Calculated properties

| Formula | Space group | Case | Theory | Result | experiment |
|---|---|---|---|---|---|
| GaAl5PSb4As | Pm | +0.75% biaxial strain in the (100) plane | PBE | a-axis lattice constant 7.340 Å; length of lattice vector b 4.291 Å; c-axis lattice parameter 10.50 Å; D_calc 4.005 g/cc; mean nearest-neighbour (NN) spacing 2.556 Å; distance from aluminum to the closest atom in its first coordination shell 2.445 Å | - |
| GeSi11 | Cm, monoclinic | +2.4% biaxial strain in the (001) plane | PBE | a-axis lattice constant 13.20 Å; length of lattice vector b 3.983 Å; c-axis lattice parameter 10.87 Å; D_calc 2.459 g/cc; mean nearest-neighbour (NN) spacing 2.390 Å; distance from germanium to the closest atom in its first coordination shell 2.436 Å | - |
| PdNi3Ge4 | Pm, monoclinic | -1.5% uniaxial strain along [001] | PBEsol | a-axis lattice constant 5.439 Å; length of lattice vector b 3.495 Å; c-axis lattice parameter 5.788 Å; D_calc 8.648 g/cc; mean nearest-neighbour (NN) spacing 2.361 Å; distance from palladium to the closest atom in its first coordination shell 2.418 Å | - |
| PtIr2Al6 | Pmmm, orthorhombic | -0.5% biaxial strain in the (001) plane | PBEsol | a-axis lattice constant 2.791 Å; length of lattice vector b 4.244 Å; c-axis lattice parameter 12.86 Å; D_calc 8.085 g/cc; mean nearest-neighbour (NN) spacing 2.540 Å; distance from platinum to the closest atom in its first coordination shell 2.540 Å | - |
| TaInS2 | P-6m2, hexagonal | - | PBE | a-axis lattice constant 3.333 Å; c-axis lattice parameter 8.936 Å; D_calc 6.950 g/cc; mean nearest-neighbour (NN) spacing 2.585 Å | - |
| Ga2AsBi | P3m1, trigonal | -1% uniaxial strain along [1-100] | PBE | a-axis lattice constant 4.274 Å; c-axis lattice parameter 7.119 Å; D_calc 6.199 g/cc; mean nearest-neighbour (NN) spacing 2.577 Å; distance from gallium to the closest atom in its first coordination shell 2.516 Å; d_max from Ga to its first coordination shell 2.783 Å | - |
| Ba8NBi4F | C2/m, monoclinic | +1% uniaxial strain along [001] | LDA | a-axis lattice constant 18.89 Å; length of lattice vector b 5.273 Å; c-axis lattice parameter 10.62 Å; D_calc 6.436 g/cc; mean nearest-neighbour (NN) spacing 2.989 Å; distance from bismuth to the closest atom in its first coordination shell 3.387 Å | - |
| ZrTa4C5 | C2/m, monoclinic | +2.4% biaxial strain in the (001) plane | r2SCAN | a-axis lattice constant 10.82 Å; length of lattice vector b 3.261 Å; c-axis lattice parameter 7.764 Å; D_calc 12.26 g/cc; mean nearest-neighbour (NN) spacing 2.230 Å; distance from zirconium to the closest atom in its first coordination shell 2.292 Å | - |
| K2AgCoF6 | Fm-3m | - | PBE | a-axis lattice constant 8.562 Å; D_calc 3.798 g/cc; mean nearest-neighbour (NN) spacing 2.208 Å | - |
| MnPS3 | C2/m, monoclinic | +1.6% biaxial strain in the (001) plane | rev-vdW-DF2 | a-axis lattice constant 6.089 Å; length of lattice vector b 10.56 Å; c-axis lattice parameter 6.661 Å; D_calc 2.959 g/cc; mean nearest-neighbour (NN) spacing 2.160 Å; distance from phosphorus to the closest atom in its first coordination shell 2.052 Å | MnPS3 (monoclinic layered, C2/m): a = 6.05, b = 10.52, c = 6.8 Å (powder, 300 K, diffraction, on the paper's own axes) |
| Ba2CuWO6 | I4/mmm | - | PBEsol | a-axis lattice constant 5.740 Å; c-axis lattice parameter 8.019 Å; D_calc 7.768 g/cc; mean nearest-neighbour (NN) spacing 2.131 Å | - |
| WIn2B2 | Imm2, orthorhombic | - | PBEsol | a-axis lattice constant 3.274 Å; length of lattice vector b 8.645 Å; c-axis lattice parameter 5.445 Å; D_calc 9.376 g/cc; mean nearest-neighbour (NN) spacing 2.105 Å; distance from boron to the closest atom in its first coordination shell 1.718 Å | - |
| AsSb3 | Cm | - | rVV10 | a-axis lattice constant 12.15 Å; length of lattice vector b 4.229 Å; c-axis lattice parameter 4.857 Å; D_calc 5.862 g/cc; mean nearest-neighbour (NN) spacing 2.780 Å; conventional-cell β 92.34 ° | - |
| Sn2BiNbO6 | P4/mmm, tetragonal | - | PBE | a-axis lattice constant 4.259 Å; c-axis lattice parameter 8.485 Å; D_calc 6.855 g/cc; mean nearest-neighbour (NN) spacing 2.241 Å | - |
| Rh2Sn | Pnma | - | r2SCAN | a-axis lattice constant 5.553 Å; length of lattice vector b 4.229 Å; c-axis lattice parameter 8.064 Å; D_calc 11.38 g/cc; mean nearest-neighbour (NN) spacing 2.659 Å; distance from tin to the closest atom in its first coordination shell 2.647 Å | a = 5.52, b = 4.221, c = 8.209 Å (diffraction, on the paper's own axes) |
| CaTiB4C4 | P4/m, tetragonal | -1% biaxial strain in the (001) plane | PBEsol | a-axis lattice constant 5.229 Å; c-axis lattice parameter 3.254 Å; D_calc 3.345 g/cc; mean nearest-neighbour (NN) spacing 1.699 Å; distance from carbon to the closest atom in its first coordination shell 1.488 Å; d_max from C to its first coordination shell 1.608 Å | - |